Q: What does PBE give for ordered In0.5Ga0.5Se0.25Te0.75 (Fmm2, orthorhombic)?
A: The longest distance from Se to its first shell of neighbours is 2.466 Å.

Task: estimate the SevenNet-l3i5+D3(BJ) (machine-learned potential) result for M'-type TaYO4.
Answer: energy relative to the P-4m2 structure -226.5 meV/atom

Task: estimate the PBEsol result for MgB2SnO6 (R-3) (on the lattice of MgB2TiO6).
Answer: calculated band gap 4.30 eV

Q: What does PBEsol give for BaSrZr2O6 (Amm2) (+3% biaxial strain in the (001) plane)?
A: The energy relative to the unstrained cell is 22.68 meV/atom and the mean in-plane stress, positive in tension is 8.252 GPa.

Q: What does r²SCAN+rVV10 give for TaSbO5 (P2/m)?
A: The calculated band gap is 0.96 eV.

Task: estimate the MACE-MPA-0 (machine-learned potential) result for ordered Si0.5Ge0.5 (Pm, monoclinic) (-3% uniaxial strain along [001]).
Answer: volume 21.4 Å³/atom

Q: What does MS2 give for Ag (R-3m)?
A: The volume is 16.9 Å³/atom.
In experiments on Ag (Fm-3m), the volume is 17.05 Å³/atom (293 K, diffraction).

Task: estimate the LDA result for FeRbH4 (P4/mmm, tetragonal) (remark: not the ground state).
Answer: density of states within about 0.4 eV of the Fermi level 0.820 states/eV per atom and largest spin moment on one atom 1.774 μB

Task: estimate the PET-OMat-S (machine-learned potential) result for Sn3Se2Te (I4/mmm) (on the lattice of Pb3Se2Te).
Answer: lowest optical phonon at the zone centre (negative if imaginary) -73.59 cm⁻¹

Q: What does r2SCAN give for In12CuAg2Au (Pmm2, orthorhombic) (-0.8% biaxial strain in the (100) plane)?
A: The lattice constant a is 4.722 Å, the lattice constant b is 5.926 Å, the lattice constant c is 13.89 Å, the density is 7.923 g/cm³, the mean distance to the nearest neighbour is 2.789 Å and the shortest distance from Au to its first shell of neighbours is 2.780 Å.

Q: What does PBE give for VNbO4 (I4_1md, tetragonal) (-3% uniaxial strain along [001])?
A: The magnetic moment is 0.33 μB/atom.

Task: estimate the PBEsol result for ErGa2 (P6/mmm).
Answer: density 8.735 g/cm³, mean distance to the nearest neighbour 2.705 Å, lattice constant a 4.362 Å, lattice constant c 3.538 Å and mean distance from the Er site to its 12 nearest neighbours 3.078 Å
Experiment gives ErGa2 (P6/mmm) a = 4.18, c = 4.016 Å (diffraction).